PtF4 in I41md was studied in BLYP, where its V/N equals 13.5 Å3/atom. In experiments on PtF4 (Fdd2), the volume is 12.71 Å³/atom (293 K, diffraction).
A neutral P monovacancy (VP) (site 2 of 3) in GaAlPSb in P3m1 (vs. pure elements, 48 atoms/cell) was studied in PBEsol (remark: doubtful), where its E_form equals 2.16 eV.